{"formula": "CsKSe", "sg": "F-43m, cubic", "xc": "r²SCAN+D4", "bulk modulus B0 [GPa]": 15}
{"formula": "AlN", "xc": "PBE", "reciprocal of the direction-averaged inverse hole effective mass [m_0]": 0.654}
{"formula": "Sr2ZrTiO6", "sg": "Amm2", "case": "started as Cm", "xc": "MACE-MPA-0 (machine-learned potential)", "ΔHf [eV atom⁻¹]": -3.31}
{"formula": "bcc Fe", "sg": "Im-3m, cubic", "xc": "LDA", "density of electronic states g(E) within roughly 0.2 eV on either side of the Fermi level [states/eV per atom]": 1.044, "mean Fermi velocity ⟨vF⟩ [10⁵ m/s]": 4.201, "degree of spin polarisation around EF [%]": 29.93, "maximum local spin moment [μB]": 1.917, "lab value": "ordered moment 2.2 μB (for Fe, neutron scattering)"}
{"formula": "WMo6", "sg": "R-3", "case": "-3% biaxial strain in the (0001) plane", "xc": "MACE-MPA-0 (machine-learned potential)", "mean atomic volume [A^3/atom]": 15.3}
{"formula": "Pb2ZrTiO6", "sg": "P4mm, tetragonal", "xc": "HSE06", "calculated min. direct gap [eV]": 3.951}
{"formula": "Ru6Ge2Si", "sg": "P-6, hexagonal", "case": "(0001) biaxial strain, ε = -0.5%", "xc": "PW91", "calculated Eg [eV]": 0.00}
{"formula": "GaInNSb", "sg": "P3m1, trigonal", "xc": "rVV10", "lattice parameter a [angstrom]": 3.311, "cell parameter along the c axis [angstrom]": 26.71, "mass density [g/cc]": 6.291, "average nearest-neighbor distance [angstrom]": 2.450, "shortest Sb–neighbor distance in the first coordination shell [angstrom]": 2.748, "maximum first-shell Sb–neighbour separation r_max [angstrom]": 3.817}
{"formula": "SnGeBi4Te8", "case": "two-dimensional crystal", "xc": "WC", "electron affinity (EA) [eV]": 4.33}
{"formula": "SnGeSi4", "sg": "P3m1, trigonal", "case": "ε_[1-100] = -0.75%, uniaxial", "xc": "MACE-MPA-0 (machine-learned potential)", "remark": "without LO-TO splitting", "highest optical phonon frequency at Γ [1/cm]": 399}
{"formula": "ordered Ge0.25Si0.75O2", "sg": "P-4, tetragonal", "xc": "r²SCAN", "lattice parameter a [angstrom]": 4.941, "cell parameter along the c axis [angstrom]": 7.423, "mass density [g/cc]": 2.610, "average nearest-neighbor distance [angstrom]": 1.627, "shortest O–neighbor distance in the first coordination shell [angstrom]": 1.617, "maximum first-shell O–neighbour separation r_max [angstrom]": 1.731}
{"formula": "Sr3SnTi2O9", "sg": "P4/mmm", "xc": "PBE", "remark": "doubtful", "reciprocal of the direction-averaged inverse hole effective mass [m_0]": 1.126}
{"formula": "Sr2HgB2O6", "sg": "R-3m, rhombohedral", "case": "constrained to the Ba2HgB2O6 lattice", "xc": "mBJ", "effective mass of electrons [m_0]": 0.50}
{"formula": "TaS2", "case": "sheet, +0.8% biaxial strain in its plane", "xc": "PBE", "electron work function [eV]": 5.07}
{"formula": "Cu7AuIn4", "sg": "P2/m", "xc": "LDA", "remark": "doubtful: it includes the strain energy of another functional's geometry", "ΔHf [eV atom⁻¹]": 0.03}
{"formula": "Ag3AuI4", "sg": "P3m1", "xc": "PBE+D3", "effective mass of electrons [m_0]": 0.19}
{"formula": "ZnHgSeTe", "sg": "P3m1, trigonal", "xc": "Stillinger-Weber (force field)", "second-order elastic constant C44 [GPa]": 20.18, "VRH Poisson's ratio": 0.328, "polycrystalline longitudinal sound velocity [km/s]": 3.414, "polycrystalline transverse sound velocity [km/s]": 1.726, "ΘD (elastic) [K]": 189.3}
{"formula": "InCu2", "sg": "P-3m1, trigonal", "xc": "LDA", "remark": "doubtful", "mean Fermi velocity ⟨vF⟩ [10⁵ m/s]": 9.997}
{"formula": "PbRu2HfO6", "sg": "P4/mmm, tetragonal", "xc": "r²SCAN", "ΔHf [eV atom⁻¹]": -1.33}
{"formula": "ordered MnSe0.5Te0.5", "sg": "P-6m2, hexagonal", "case": "(0001) biaxial strain, ε = -2.4%", "xc": "PBE", "remark": "doubtful", "density of electronic states g(E) within roughly 0.2 eV on either side of the Fermi level [states/eV per atom]": 0.127}
{"formula": "MgO", "sg": "F-43m", "xc": "GW (G0W0 from PBE)", "calculated Eg [eV]": 5.56, "lab value": "MgO (NaCl type, Fm-3m): band gap 8.0 eV"}
{"formula": "ordered W0.25Mo0.75S2", "case": "two-dimensional crystal, uniaxial strain of +1.5% parallel to the shortest primitive vector", "xc": "HSE06@PBE", "VBM depth below vacuum [eV]": 6.03}
{"formula": "BaCaPd4P4", "sg": "I4/mmm, tetragonal", "xc": "PBEsol", "density of electronic states g(E) within roughly 0.2 eV on either side of the Fermi level [states/eV per atom]": 0.324}
{"formula": "Sn2SSe", "sg": "P4/mmm", "xc": "r²SCAN", "bulk modulus B0 [GPa]": 55}
{"formula": "KLaZr2O6", "sg": "Pmma, orthorhombic", "case": "(001) biaxial strain, ε = +1.5%", "xc": "CHGNet 0.3.0 (machine-learned potential)", "mean atomic volume [A^3/atom]": 14.7}
{"formula": "AgGaCl4", "sg": "C2/m, monoclinic", "xc": "PBE+D3(BJ)", "remark": "doubtful", "reciprocal of the direction-averaged inverse hole effective mass [m_0]": 1.527}
{"formula": "RhCo3", "sg": "Cmmm", "case": "-0.8% biaxial strain in the (010) plane", "xc": "PBE", "maximum first-shell Co–neighbour separation r_max [angstrom]": 2.565, "ε⊥ (normal to the (010) plane) [%]": 0.965}
{"formula": "24R-SiC", "case": "ε_[1-100] = +1.2%, uniaxial", "xc": "non-SCC DFTB (tight binding)", "mean atomic volume [A^3/atom]": 10.6, "lab value": "unstrained SiC (24-layer polytype, R3m): volume 10.37 Å³/atom (diffraction)"}
{"formula": "Ag3Cu3Al2", "sg": "R-3m, rhombohedral", "case": "(0001) biaxial strain, ε∥ = -3.6%, ε⊥ = 0", "xc": "PBEsol", "remark": "doubtful: the k-mesh, or the interpolation on it, may be too coarse", "density of electronic states g(E) within roughly 0.2 eV on either side of the Fermi level [states/eV per atom]": 0.262}
{"formula": "Cd2Mn2O7", "sg": "Fd-3m, cubic", "xc": "PBEsol", "density of electronic states g(E) within roughly 0.4 eV on either side of the Fermi level [states/eV per atom]": 0.445, "degree of spin polarisation around EF [%]": 94.88, "maximum local spin moment [μB]": 2.106}
{"formula": "Ti2ZrMoSi4", "sg": "Pm, monoclinic", "case": "ε_[001] = -2%, uniaxial", "xc": "PBE", "cell parameter along the c axis [angstrom]": 6.443, "average nearest-neighbor distance [angstrom]": 2.509, "shortest Zr–neighbor distance in the first coordination shell [angstrom]": 2.619, "maximum first-shell Zr–neighbour separation r_max [angstrom]": 2.821}
{"formula": "CuMnO2", "sg": "P-1, triclinic", "case": "(001) biaxial strain, ε = +1.5%", "xc": "PBEsol", "remark": "doubtful: the k-points may have missed a band edge, or a crossing of bands", "effective mass of electrons [m_0]": 0.85}